Simulation summary

Within MACE-MPA-0 (machine-learned potential), ordered Ba0.5Sr0.5O (space group P4/mmm) is found to have a G_Hill of 43.14 GPa, a Hill-averaged Young's modulus of 108.2 GPa, a stiffness matrix element C11 of 128.8 GPa, a stiffness matrix element C12 of 47.84 GPa, a stiffness matrix element C13 of 42.04 GPa and a stiffness matrix element C33 of 137.2 GPa. Within HSE, BiPt16As (space group C2/m) is found to have a ΔE_f of -0.07 eV per atom. Within BEEF-vdW, 1T'-TaTe2 (space group C2/m) is found to have a density of states N(E) averaged over approximately E_F ± 0.2 eV of 0.395 states/eV per atom. Within AM05, TiBaS3 (space group P4mm) is found to have a ΔE_f of -1.75 eV per atom. Measurements on unstrained SnTa2O6 (Cc) find a volume of 12.85 Å³/atom (diffraction). SnTa2O6 (space group C2/c) (-1% uniaxial strain along [010]) was studied in r2SCAN+D3(BJ)-ATM, where its cell volume per atom equals 12.8 Å³ per atom. Pt2RhFe5 (space group P3m1) was studied in MACE-MPA-0 (machine-learned potential), where its G_Hill equals 39.66 GPa, its Hill-averaged Young's modulus equals 109.8 GPa, its stiffness matrix element C11 equals 228.5 GPa, its stiffness matrix element C12 equals 156.6 GPa, its stiffness matrix element C13 equals 98.43 GPa and its stiffness matrix element C33 equals 259.3 GPa. Within EAM (force field), TiTa2Mo (space group Immm) is found to have a cell volume per atom of 17.2 Å³ per atom. In4Al3NAs6 (space group R3m) (+3% biaxial strain in the (0001) plane) was studied in GAM, where its cell volume per atom equals 27.0 Å³ per atom.